Simulation summary

Within SevenNet-l3i5 (machine-learned potential), Zn₂Ba₂O₂SeTe in P3m1 is found to have a formation enthalpy of -1.7 eV atom⁻¹. a PbFrCO₃F(112̄0) slab in P6̄m2 (13.5 Å film) was studied in DFT (LDA) (remark: doubtful: it includes the strain energy of another functional's geometry), where its surface energy σ equals 0.4 J/m². Within r2SCAN+D3(BJ), a sheet of ZrV2SnSe8 in C2 (2 layers) is found to have an ionization potential (IP) of 5.9 eV. Within EAM (force field), Cu₅Co₂ in C2/m is found to have a mean atomic volume of 12 Å^3/atom. Within HISS, Nb₂YB₆ in P6/mmm is found to have a computed VBM–CBM gap of 0.0 eV. Within r2SCAN+SOC, an oxygen substitutional on nitrogen (O_N) (site 1 of 4) in Ti₅Hf₂N₇ in R3̄m (14.3% O) is found to have a density of states N(E) averaged over approximately E_F ± 0.4 eV of 0.389 states/eV per atom. a Cu₂Ag₃Co(100) slab in C2/m (12.3 Å film) was studied in DFT-PBEsol, where its surface energy σ equals 1.4 J/m². Within DFT-r2SCAN, a neutral yttrium-on-bismuth antisite defect (Y_Bi) in BiYO₂F₂ in P4̄m2 (24-atom cell) is found to have an average outward displacement of the defect's nearest neighbors of -0.071 angstrom and a maximum host-atom displacement of 0.124 angstrom. Within DFT-r2SCAN, a neutral Ru vacancy in Ti2Ru in Cmcm (36-atom cell) is found to have an average outward displacement of the defect's nearest neighbors of -0.068 angstrom and a maximum host-atom displacement of 0.132 angstrom. A neutral yttrium-on-gold antisite defect (Y_Au) in AuYBa₂O₆ in Fm3̄m (40-atom cell, from the pure elements) was studied in r2SCAN+rVV10, where its formation energy equals -5.2 eV. In the lab, Na2CrO4 (Cmcm) shows a volume of 13.84 Å³/atom (diffraction). sodium chromate in I4̄2m was studied in DFT-PBEsol, where its mean atomic volume equals 18 Å^3/atom. Within DFT-HSE06, an InAuPdY(110) slab in F4̄3m (9.6 Å film) is found to have a computed VBM–CBM gap of 0.0 eV. Within DFT-PBEsol, the (100) surface of HoCu2Si2 in I4/mmm (7.8 Å film) is found to have a magnetization M of 0.7 μB per atom. Within DFT-PBEsol, a Mo₃NbTa₂(110) slab in P4/mmm (6.8 Å film) (remark: doubtful) is found to have a density of states N(E) averaged over approximately E_F ± 0.2 eV of 1.094 states/eV per atom. As substituting for Se (site 2 of 2) in Pb7S3Se2Te2 in P1 (1 in 4) was studied in HLE16, where its computed max. energy gap near E_F equals 1.138 eV and its computed electronic gap between occupied and empty levels equals 0.000 eV. Within vdW-DF3-opt1, the (101) surface of Ti3Ru2Pt in P4/mmm (5.9 Å film) is found to have an E_vac − E_F of 4.1 eV.